DFT results

With PBE, we obtain for hexagonal close-packed zinc metal a N(E) within ~0.2 eV of EF of 0.232 states/eV per atom and a mean magnitude of the group velocity on the Fermi surface of 12.80 10⁵ m/s.
With optB88-vdW, we obtain for cubic TiPtSi (F-43m) a Hill-averaged shear modulus GH of 65.70 GPa, an isotropic Young's modulus in the Voigt–Reuss–Hill (VRH) scheme of 173.9 GPa, a second-order elastic constant C11 of 222.8 GPa, a second-order elastic constant C12 of 135.4 GPa and a second-order elastic constant C44 of 86.37 GPa.
With PBE, we obtain for hexagonal ordered FeSn0.5Si0.5 (P-6m2) (under 3 GPa) a N(E) within ~0.4 eV of EF of 0.908 states/eV per atom, a spin polarisation near the Fermi level of -56.31 % and a maximum spin magnetic moment on a single atom of 1.217 Bohr magnetons.
Calculations on a 2D sheet of CdGeSe3 with r2SCAN yield a N(E) within ~0.2 eV of EF of 0.413 states/eV per atom.
With PBEsol, we obtain for ZrTiVN (P-6m2) an a-axis lattice constant of 3.009 angstrom, a c-axis lattice parameter of 14.22 angstrom, a mass density of 6.075 g/cm³, a mean nearest-neighbor separation of 2.317 angstrom, a min. Zr–1NN distance of 2.237 angstrom and a longest Zr–X distance (X = first-shell neighbor) of 2.237 angstrom.
With TPSS, we obtain for orthorhombic BaSrTiPbO6 (Pmm2) (under biaxial strain of +2.4% in the (001) plane, other dimensions fixed) a me* of 0.51 m_e.
With r2SCAN, we obtain for rock-salt calcium sulphide (Fm-3m) a calculated lowest direct bandgap of 3.636 eV. When it is measured, the smallest direct gap is 5.34 eV.
With r2SCAN+D3(BJ), we obtain for rutile (titania) a mean atomic volume of 10.3 Å^3/atom. In the lab, it shows a volume of 10.39 Å³/atom (diffraction).
With PBEsol, we obtain for monoclinic ordered ZrSi0.75Ge0.25 (P2/m) (fixed Ti4Si3Ge cell) a mean nearest-neighbor separation of 2.603 angstrom and an average distance from the Zr site to its 12 nearest neighbors of 2.755 angstrom.
With r2SCAN, we obtain for YSc2N3 (Cmcm) (-1.5% uniaxial strain along [010]) a me* of 0.40 m_e.
With PBE+D3(BJ), we obtain for WSnS3Se (P3m1) (+2% biaxial strain in the (0001) plane) an a-axis lattice constant of 3.422 angstrom, a c-axis lattice parameter of 12.18 angstrom, a mass density of 6.422 g/cm³, a mean nearest-neighbor separation of 2.539 angstrom, a min. W–1NN distance of 2.474 angstrom and a longest W–X distance (X = first-shell neighbor) of 2.474 angstrom.
With PBEsol, we obtain for CuGa (Pm-3m) a mean atomic volume of 13.6 Å^3/atom.
Calculations on trigonal ordered In0.75Al0.25N (P3m1) with SevenNet-l3i5+D3(BJ) (machine-learned potential) yield a mean atomic volume of 14.4 Å^3/atom.
Calculations on L10 NiFe (P4/mmm) ([110], [001] shear strain component = +3.6%) with CHGNet 0.3.0 (machine-learned potential) (remark: without LO-TO splitting) yield a highest phonon wavenumber at q = 0 (without LO–TO splitting) of 173 cm⁻¹.
With PBE, we obtain for hexagonal Ta3V3Ga5 (P63/mmc) a mean atomic volume of 16.2 Å^3/atom.
Calculations on monoclinic In3Li5O4 (Pm) (under 4 GPa) with PBE yield a calculated band gap of 0.00 eV.